First-principles data

## orthorhombic tridymite (silica) [C222$_{1}$], uniaxially strained by +4.5% along [010]
GGA-PBEsol results
energy relative to the unstrained cell: 5.957 meV/atom
uniaxial stress, positive in tension: 3.258 GPa

## orthorhombic Y$_{2}$Se$_{2}$HI [Pmm2], +3% (010) biaxial strain
GGA-PBEsol results
volume: 25 Å³ per atom

## beta-cobalt aluminide
GGA-PBEsol results
formation energy: -0.6 eV per atom
measured: formation enthalpy -26.4 kcal/mol (CsCl type)

## hexagonal ordered InGa$_{0.5}$Al$_{0.5}$O$_{3}$ [P$\bar{6}$m2]
MS2 results
calculated smallest direct gap: 2.377 eV

## calcite-type indium borate
PET-OMAD-S (machine-learned potential) results
volume: 11 Å³ per atom
measured: volume 10.36 Å³/atom (296 K, diffraction)

## orthorhombic ordered Hf$_{0.25}$Ti$_{0.75}$Si [Pmm2]
PET-OMAD-S (machine-learned potential) results
formation energy: -0.6 eV per atom

## cubic cesium tin(IV) chloride [Fm$\bar{3}$m]
DFT-LDA results
density: 3.987 g/cm³
mean distance to the nearest neighbour: 2.675 Å
lattice constant a: 9.983 Å
mean distance from the Cs site to its 12 nearest neighbours: 3.530 Å
measured: a = 10.37 Å (K2PtCl6 type (J1_1))

## orthorhombic ordered PtSi$_{0.5}$Ge$_{0.5}$ [Pmc2$_{1}$], uniaxially strained by +0.75% along [100]
GGA-PBE results
volume: 16 Å³ per atom

## trigonal ordered In$_{0.5}$Ga$_{0.5}$N [P3m1], shear strain of +2.4% between the [0001] and [1$\bar{1}$00] directions
PW91 results
electron effective mass: 0.06 electron masses

## Heusler MnRu2Si [Fm-3m], -1.5% biaxial strain in the (001) plane
GGA-PBEsol results
volume: 12 Å³ per atom

## AgIn [P4/mmm], started as Cmmm
PET-OMat-S (machine-learned potential) results
energy relative to the P4/mmm structure: 0.00 meV/atom

## Ge2STe [Cm], -1.5% biaxial strain in the (100) plane
DFT-LDA results
volume: 22 Å³ per atom